According to LAK, N$_{4}$WZr$_{3}$ (space group P-6m2) has a density of electronic states g(E) within roughly 0.2 eV on either side of the Fermi level of 0.318 states/eV per atom.
According to PBE, GeMg$_{2}$O$_{6}$Ti (space group R3) (-3% equibiaxial strain in (0001), other strain components zero) (remark: doubtful: the differences between the cells may be largely numerical noise or rounding) has a hole eff. mass (directional harmonic avg.) of 1.348 mₑ.
At the PBEsol level, Ba2CuO2Cl (space group R-3m) (+2% biaxial strain in the (0001) plane) shows an a-axis length of 4.317 Å, a unit-cell parameter c of 27.55 Å, a volumetric mass density of 4.544 g cm⁻³, a mean nearest-neighbour distance of 2.302 Å, a d$_{min}$(Cl–first shell) of 3.297 Å and a first-shell Cl bond distance (max.) of 3.297 Å. As measured, unstrained Ba2CuO2Cl (R-3m) has a = 4.264, c = 28.57 Å (X-ray diffraction).
At the LDA level, ordered AlSe$_{0.5}$S$_{0.5}$ (space group R3m) shows an electron band mass of 0.43 mₑ.
According to PET-MAD-S 1.6 (machine-learned potential), Cl$_{2}$F$_{4}$Na$_{2}$W (space group P4/mmm) (remark: doubtful: it relaxed to a cell whose proportions differ from the given one's by over 8%; without LO-TO splitting) has a highest optical phonon frequency at Γ of 648 cm^-1.
At the revPBE level, AsS$_{9}$Sb$_{2}$Tl$_{9}$ (space group P3m1) ((11-20) biaxial strain, ε = +3%) shows a theoretical bandgap of 1.66 eV.
According to PBEsol, marcasite FeTe$_{2}$ has a V/N of 20.3 Å3/atom. Experimentally, it has a volume of 21.44 Å³/atom (diffraction).
At the LDA level, PbSeSnTe (space group P4/mmm) (pressure: 4 GPa) shows a relative volume change of -6.313 %.
According to SevenNet-0 (machine-learned potential), Co2NiSi6 (space group P-3m1) has a V/N of 13.0 Å3/atom.
According to MACE-MPA-0 (machine-learned potential), AlMg$_{2}$Mn$_{3}$Se$_{8}$ (space group R-3m) ((11-20) biaxial strain, ε = +2%) has an energy relative to the unstrained structure of 5.327 meV/atom and a mean biaxial stress (tension positive) of 1.832 GPa.
According to r2SCAN, CuPt-ordered InP$_{0.5}$As$_{0.5}$ (space group R3m) (uniaxial [0001] strain of -1%) has a V/N of 26.9 Å3/atom.
At the SevenNet-l3i5 (machine-learned potential) level, RuS$_{2}$ (space group Pa-3) (with the lattice vectors of RuSe$_{2}$) shows a minimum optical phonon frequency ω$_{min}$ at the Γ point (imaginary modes negative) of -46.83 cm^-1.